First-principles data

Q: What does HSEsol give for BaSnO3 [Imma]?
A: The V/N is 14 Å³/atom.
Experiment gives BaSnO3 (Pm-3m) a volume of 13.87 Å³/atom (diffraction).

Task: estimate the r²SCAN-L result for Ca2Bi2AlBO8 [Cm] (remark: doubtful).
Answer: CBM effective mass 1.04 m_0